Computed values

Task: estimate the vdW-DF3-opt2 result for Cu1 Mg1 Ru1 Ta1 (F-43m).
Answer: mean atomic volume 15 Å³/atom

Q: What does optB88-vdW give for Co3 Ni2 Pt1 W2 (Pmm2) (+1.5% uniaxial deformation along [001])?
A: The density of states within about 0.2 eV of the Fermi energy is 0.785 states/eV per atom.

Q: What does r2SCAN give for Ag3 Hf1 Pt2 Sc2 (Amm2) (external pressure of 20 GPa)?
A: The longest Hf–X distance (X = first-shell neighbor) is 2.645 Å and the volume strain ε_V is -12.00 %.

Q: What does r2SCAN give for O8 Si1 Y4 (C2/m) (external pressure of 1.5 GPa) (remark: doubtful)?
A: The orientationally averaged effective hole mass (harmonic average) is 4.200 m0.

Task: estimate the optB86b-vdW result for Ga1 Ni2 Ti1 (P4/mmm) (+0.8% biaxial strain parallel to (001)).
Answer: calculated bandgap energy 0.0 eV

Q: What does PBEsol+DMFT give for Ca3 Cu1 Rh1 (P2_1/m)?
A: The long-time d-shell moment in the paramagnet (maximum over sites) is 0.019 Bohr magnetons, the largest instantaneous d-shell magnetic moment is 0.877 Bohr magnetons and the quasiparticle mass enhancement is 1.011.

Q: What does PBEsol give for Fe1 Mn1 Ni6 (P4/mmm) (external pressure of 8 GPa)?
A: The calculated bandgap energy is 0.0 eV.

Q: What does PBEsol give for ordered LaTe0.5S0.5 (R-3m)?
A: The density of states within about 0.2 eV of the Fermi energy is 0.398 states/eV per atom and the mean Fermi speed is 3.755 10⁵ m/s.

Task: estimate the PBEsol result for ZnCdSi2As4 (I-4).
Answer: unit-cell edge length a 5.732 Å, c lattice constant 10.98 Å, crystallographic density D_x 4.910 g/cm3 and ⟨d_NN⟩ 2.409 Å

Q: What does PBEsol give for LaZnGe (P63/mmc)?
A: The mean atomic volume is 22 Å³/atom.

Q: What does PBEsol give for As2 Cd1 Na4 (R-3m) (-1.2% biaxial strain parallel to (0001))?
A: The orientationally averaged effective hole mass (harmonic average) is 0.611 m0, the total energy per atom referenced to zero strain is 1.278 meV per atom and the mean biaxial stress (tension positive) is -0.625 GPa.

Q: What does rev-vdW-DF2 give for elemental chlorine (P2_1/c)?
A: The bulk modulus B is 10 GPa.
Experiment gives Cl2 (solid, Cmce) a bulk modulus of 14.2 GPa.

Task: estimate the PBEsol+SOC result for Fe1 Ni2 Pt1 (P4/mmm).
Answer: magnetization M 1.2 μB/atom

Task: estimate the PBEsol result for Cr2 Mo3 (P4/mmm).
Answer: density of states within about 0.2 eV of the Fermi energy 0.645 states/eV per atom

Task: estimate the r2SCAN+SOC result for Sb4AlN3As2 (Cm).
Answer: density of states within about 0.2 eV of the Fermi energy 0.122 states/eV per atom

Q: What does rev-vdW-DF2 give for gallium(III) antimonide (Cmcm)?
A: The density of states within about 0.2 eV of the Fermi energy is 0.399 states/eV per atom, the mean Fermi speed is 9.869 10⁵ m/s and the energy difference ΔE with respect to the wurtzite phase is 138.4 meV per atom.

Q: What does WC give for Ag1 Mo1 Pd4 (Pmmm) ((010) plane strained biaxially by +2.4%, remaining dimensions unchanged)?
A: The density of states within about 0.2 eV of the Fermi energy is 0.617 states/eV per atom.

Q: What does rSCAN give for Cl2 I1 Li1 (P6_3/mmc) (external pressure of 1 GPa)?
A: The calculated lowest direct bandgap is 0.825 eV.

Task: estimate the PBEsol result for Pt2 Zr1 (Immm) (remark: without LO-TO splitting).
Answer: top zone-centre optical mode 168 cm⁻¹

Q: What does PET-OMat-S (machine-learned potential) give for As4 Cd2 Ge1 Sn1 (Fmm2)?
A: The mean atomic volume is 28 Å³/atom.

Task: estimate the HSE06 result for Hg2 Se4 Te1 Zn3 (R3m) (external pressure of 4 GPa).
Answer: mean atomic volume 25 Å³/atom

Task: estimate the LDA result for B1 Co6 Ge1 Si1 (P-6) (FM).
Answer: magnetization M 0.4 μB/atom

Q: What does MACE-MPA-0 (machine-learned potential) give for Cd1 In1 Li1 Se3 (Cm)?
A: The lowest optical-branch frequency at the BZ center (negative for an imaginary mode) is 42.75 cm⁻¹.

Q: What does r2SCAN give for Pb3CdSSe3 (P4mm) (-0.5% biaxial strain in the (001) plane)?
A: The total energy per atom referenced to zero strain is 0.703 meV per atom and the mean biaxial stress (tension positive) is -0.719 GPa.

Task: estimate the MACE-MPA-0 (machine-learned potential) result for Ga2 Ge3 Hf5 (R-3m).
Answer: mean atomic volume 20 Å³/atom

Task: estimate the SevenNet-l3i5 (machine-learned potential) result for strontium tin oxide (Imma) (+2% biaxial strain parallel to (100)).
Answer: mean atomic volume 14 Å³/atom
Experimentally, unstrained SrSnO3 (Pnma) has a volume of 13.07 Å³/atom (diffraction).

Task: estimate the PBEsol result for Al1 In4 P4 Sb1 (Imm2) (+3% biaxial strain parallel to (001)).
Answer: mean atomic volume 27 Å³/atom

Task: estimate the HSE06+D3 result for silicon tetrahydride (C2/c) (external pressure of 8 GPa).
Answer: calculated bandgap energy 4.9 eV

Q: What does HSE06 give for Hf2 N4 Sc3 (R-3m) (+1% uniaxial deformation along [0001])?
A: The calculated bandgap energy is 0.0 eV.

Q: What does B1WC give for As1 Ga1 In1 P1 (Pmm2) (external pressure of 1 GPa)?
A: The calculated bandgap energy is 1.2 eV.

Q: What does r2SCAN give for In3 O2 Y6 (I4/mmm)?
A: The unit-cell edge length a is 4.686 Å, the c lattice constant is 24.66 Å, the crystallographic density D_x is 5.580 g/cm3, the ⟨d_NN⟩ is 2.578 Å, the shortest In–X distance (X in the first shell) is 3.141 Å and the longest In–X distance (X = first-shell neighbor) is 3.794 Å.

Task: estimate the HSE06+D3 result for C6H4Se4 (P2_1/c) (using the C6H4S4 cell parameters).
Answer: calculated bandgap energy 1.8 eV